HSE06 gives Au2MoO4 [Fd-3m] a mass per unit volume of 8.658 g/cc, an average nearest-neighbour interatomic distance of 1.988 Å, an a-axis lattice constant of 9.472 Å and an average distance from the Au site to its 6 nearest neighbors of 2.544 Å.
r2SCAN gives Ti2IrAl3 [No. 65] a mass per unit volume of 6.742 g/cc, an average nearest-neighbour interatomic distance of 2.736 Å, an a-axis lattice constant of 3.896 Å, a b lattice parameter of 11.96 Å, a length of lattice vector c of 3.899 Å and an average distance from the Ir site to its 12 nearest neighbors of 2.745 Å.
PBEsol predicts that Au5Zn [No. 189] has a mass per unit volume of 17.59 g/cc, an average nearest-neighbour interatomic distance of 2.826 Å, an a-axis lattice constant of 4.933 Å, a length of lattice vector c of 4.704 Å and an average distance from the Zn site to its 12 nearest neighbors of 2.852 Å.
r2SCAN gives Co2Pt3Ni3 [No. 8] a mass per unit volume of 14.35 g/cc, an average nearest-neighbour interatomic distance of 2.503 Å, an a-axis lattice constant of 16.97 Å, a b lattice parameter of 2.646 Å, a length of lattice vector c of 4.546 Å and a lattice angle β of the conventional cell of 94.83 degrees.
r2SCAN predicts that Rh2NiCuAl6 [Amm2] has a mass per unit volume of 6.077 g/cc, an average nearest-neighbour interatomic distance of 2.533 Å, an a-axis lattice constant of 4.361 Å, a b lattice parameter of 4.362 Å, a length of lattice vector c of 14.08 Å and an average distance from the Rh site to its 14 nearest neighbors of 2.762 Å.
r2SCAN predicts that B2 cobalt monosilicide ((001) plane strained biaxially by -1.5%) has a mass per unit volume of 6.948 g/cc, an average nearest-neighbour interatomic distance of 2.382 Å, a shortest Co–X distance (X in the first shell) of 2.382 Å, a longest center-to-vertex distance in the Co coordination polyhedron of 2.382 Å and an εzz (z normal to the (001) plane) of 1.697 %. Measurements on unstrained CoSi (P213) find a density of 6.56 g/cm³ (300 K).
HSE06+D3 gives alpha-oxygen (uniaxial strain ε = -1% along [010]) a mass per unit volume of 1.414 g/cc, a shortest O–X distance (X in the first shell) of 1.209 Å, a longest center-to-vertex distance in the O coordination polyhedron of 1.209 Å and a mean transverse normal strain of 0.223 %. As measured, unstrained O2 (α, C2/m) has a density of 1538 kg/m³.
HSE06+D3 gives face-centered cubic Rn (R-3m symmetry prior to optimization) a mass per unit volume of 4.801 g/cc, an average nearest-neighbour interatomic distance of 4.771 Å, an a-axis lattice constant of 6.747 Å and a minimum pair distance r_min around Rn sites of 4.771 Å.
PBEsol predicts that Co6BSn2 [No. 189] has a mass per unit volume of 9.210 g/cc, an average nearest-neighbour interatomic distance of 2.259 Å, an a-axis lattice constant of 6.611 Å, a length of lattice vector c of 2.866 Å and an average distance from the Sn site to its 11 nearest neighbors of 2.653 Å.
r2SCAN predicts that B2 PdAl ((001) plane strained biaxially by +1.6%) (remark: doubtful: the k-mesh, or the interpolation on it, may be too coarse) has a mass per unit volume of 7.733 g/cc, an average nearest-neighbour interatomic distance of 2.651 Å, a shortest Al–X distance (X in the first shell) of 2.651 Å, a longest center-to-vertex distance in the Al coordination polyhedron of 2.651 Å and an εzz (z normal to the (001) plane) of -2.343 %. In experiments on unstrained PdAl (cubic, Pm-3m), the density is 7.812 g/cm³ (phase stable above 1128 K, X-ray).
r2SCAN gives Fe6GaSn [No. 187] a mass per unit volume of 8.226 g/cc, an average nearest-neighbour interatomic distance of 2.531 Å, an a-axis lattice constant of 5.335 Å, a length of lattice vector c of 4.287 Å and an average distance from the Sn site to its 12 nearest neighbors of 2.694 Å.
r2SCAN+D3(BJ) predicts that C5H8BrIN2OSe [No. 2] has a mass per unit volume of 2.620 g/cc, an average nearest-neighbour interatomic distance of 1.322 Å, an a-axis lattice constant of 7.849 Å, a b lattice parameter of 8.715 Å, a length of lattice vector c of 9.290 Å and a d_avg (Se site to first-shell neighbours) of 1.850 Å.
HSE06+D3 gives lithium metaarsenite [No. 11] a mass per unit volume of 3.601 g/cc, an average nearest-neighbour interatomic distance of 1.795 Å, an a-axis lattice constant of 5.246 Å, a b lattice parameter of 2.873 Å, a length of lattice vector c of 7.107 Å and a lattice angle β of the conventional cell of 101.5 degrees.
PBEsol predicts that CdSnZn2Te4 [No. 39] has a mass per unit volume of 5.460 g/cc, an average nearest-neighbour interatomic distance of 2.708 Å, an a-axis lattice constant of 9.321 Å, a b lattice parameter of 9.077 Å and a length of lattice vector c of 12.54 Å.
r2SCAN predicts that BaSr4La [No. 38] has a mass per unit volume of 3.246 g/cc, an average nearest-neighbour interatomic distance of 4.128 Å, an a-axis lattice constant of 6.914 Å, a b lattice parameter of 12.55 Å, a length of lattice vector c of 7.388 Å and an average distance from the La site to its 12 nearest neighbors of 4.209 Å.
r2SCAN+D3(BJ) gives Zr3S2Se2Te2 [No. 156] a mass per unit volume of 5.172 g/cc, an average nearest-neighbour interatomic distance of 2.738 Å, an a-axis lattice constant of 3.707 Å and an average distance from the Zr site to its 6 nearest neighbors of 2.739 Å.
r2SCAN+D3(BJ) gives C8H5IN4 [P-1] (at 3 GPa) a mass per unit volume of 2.527 g/cc, an average nearest-neighbour interatomic distance of 1.237 Å and a d_avg (I site to first-shell neighbours) of 2.091 Å.
HSE06+D3 gives C18H16Cl2N4O2Te2 [No. 2] a mass per unit volume of 1.984 g/cc, an average nearest-neighbour interatomic distance of 1.197 Å, an a-axis lattice constant of 6.411 Å, a b lattice parameter of 8.871 Å, a length of lattice vector c of 9.543 Å and a d_avg (Te site to first-shell neighbours) of 2.061 Å.
r2SCAN gives ScZrP2 [No. 123] a mass per unit volume of 4.421 g/cc and an average nearest-neighbour interatomic distance of 2.646 Å.
HSE06 gives Li2Ge2S3 [No. 12] a mass per unit volume of 2.940 g/cc, an average nearest-neighbour interatomic distance of 2.350 Å, an a-axis lattice constant of 12.83 Å, a b lattice parameter of 3.944 Å, a length of lattice vector c of 6.344 Å and a lattice angle β of the conventional cell of 116.1 degrees.
r2SCAN predicts that NiSi [C2/m] has a mass per unit volume of 6.078 g/cc, an average nearest-neighbour interatomic distance of 2.315 Å, an a-axis lattice constant of 11.12 Å, a b lattice parameter of 3.689 Å, a length of lattice vector c of 4.741 Å and a lattice angle β of the conventional cell of 102.8 degrees. Experimentally, NiSi (Pnma) has a density of 5.93 g/cm³.
r2SCAN gives V8CrMo [No. 12] a mass per unit volume of 6.961 g/cc, an average nearest-neighbour interatomic distance of 2.537 Å, an a-axis lattice constant of 12.19 Å, a b lattice parameter of 4.197 Å, a length of lattice vector c of 5.232 Å and a lattice angle β of the conventional cell of 98.08 degrees.
r2SCAN+D3(BJ) predicts that Zr2NbPtS8 [Imm2] has a mass per unit volume of 4.812 g/cc, an average nearest-neighbour interatomic distance of 2.482 Å, an a-axis lattice constant of 3.519 Å, a b lattice parameter of 23.18 Å, a length of lattice vector c of 6.151 Å and an average distance from the Pt site to its 6 nearest neighbors of 2.515 Å.
rev-vdW-DF2 predicts that arsenic [No. 136] has a mass per unit volume of 5.981 g/cc. When As (phase not stated) is measured, the density is 5.72 g/cm³ (293 K, one allotrope, not named).
r2SCAN predicts that ordered Ge0.8Sn0.2Se0.4Te0.6 [No. 160] has a mass per unit volume of 5.841 g/cc, an average nearest-neighbour interatomic distance of 2.793 Å, an a-axis lattice constant of 4.139 Å, a length of lattice vector c of 54.61 Å and an average distance from the Ge site to its 6 nearest neighbors of 2.976 Å.
r2SCAN+rVV10 gives CdGeIn2O5 [No. 156] a mass per unit volume of 6.900 g/cc, an average nearest-neighbour interatomic distance of 2.232 Å, an a-axis lattice constant of 3.336 Å and an average distance from the In site to its 3 nearest neighbors of 2.073 Å.
r2SCAN predicts that Ir5Pd [No. 123] has a mass per unit volume of 20.52 g/cc, an average nearest-neighbour interatomic distance of 2.698 Å, an a-axis lattice constant of 2.728 Å, a length of lattice vector c of 11.61 Å and an average distance from the Pd site to its 12 nearest neighbors of 2.761 Å.
PBEsol gives lanthanum cobalt oxide [No. 74] a mass per unit volume of 7.558 g/cc, an average nearest-neighbour interatomic distance of 2.005 Å, an a-axis lattice constant of 5.300 Å, a b lattice parameter of 7.516 Å, a length of lattice vector c of 5.424 Å and an average distance from the Co site to its 6 nearest neighbors of 1.915 Å. As measured, LaCoO3 (perovskite, R-3c) has a density of 7.3 g/cm³ (from unit-cell volume).
PBEsol gives Ti4CrPt3 [P4/mmm] a mass per unit volume of 11.72 g/cc, an average nearest-neighbour interatomic distance of 2.669 Å, an a-axis lattice constant of 2.884 Å, a length of lattice vector c of 14.12 Å and an average distance from the Pt site to its 8 nearest neighbors of 2.757 Å.
r2SCAN gives Ba2CdTe3 [No. 62] a mass per unit volume of 5.561 g/cc, an average nearest-neighbour interatomic distance of 3.064 Å, an a-axis lattice constant of 9.941 Å, a b lattice parameter of 4.793 Å, a length of lattice vector c of 19.30 Å and a d_avg (Te site to first-shell neighbours) of 2.853 Å. Experimentally, it has a = 9.841, b = 4.75, c = 19.101 Å (293 K, diffraction, on the paper's own axes).
r2SCAN gives TaNiPd [No. 59] a mass per unit volume of 13.28 g/cc, an average nearest-neighbour interatomic distance of 2.602 Å, an a-axis lattice constant of 3.228 Å, a b lattice parameter of 8.171 Å, a length of lattice vector c of 6.562 Å and an average distance from the Ta site to its 12 nearest neighbors of 2.762 Å.
HSE06 predicts that silver thiogallate [No. 156] has a mass per unit volume of 5.288 g/cc, an average nearest-neighbour interatomic distance of 2.446 Å, an a-axis lattice constant of 3.575 Å, a length of lattice vector c of 6.856 Å and an average distance from the Ga site to its 6 nearest neighbors of 2.465 Å. Measurements on AgGaS2 (I-42d) find a density of 4.58 g/cm³.